Simulation summary

Crystal, Symmetry, System, Method, Average volume per atom [Å³ per atom], expt.
ordered Hf0.5Zr0.5, P-6m2, +1% equibiaxial strain in (0001), DFT (PBEsol), 22, -
Si2CGe, P3m1, -1% equibiaxial strain in (0001), DFT (PBEsol), 15, -
PbSnO2, P4mm, -, DFT-LDA, 17, -
CdAl3, P-6m2, -, DFT-LDA, 17, -
Zr3WRu2Si3, Amm2, +1% biaxial strain in the (100) plane, MACE-MPA-0 (machine-learned potential), 16, -
Co2AgCu2, R-3m, -, PET-OMat-S (machine-learned potential), 13, -
ScAlO3, Pm-3m, -, rigid-ion Morse (force field), 10, "ScAlO3 (Pnma): volume = 9.30 Å³/atom (293 K, diffraction)"
beta-NaFeO2-type zinc germanium nitride, -, -3% equibiaxial strain in (001), PET-OMat-S (machine-learned potential), 11, unstrained ZnGeN2 (Pna21): volume = 11.40 Å³/atom (diffraction)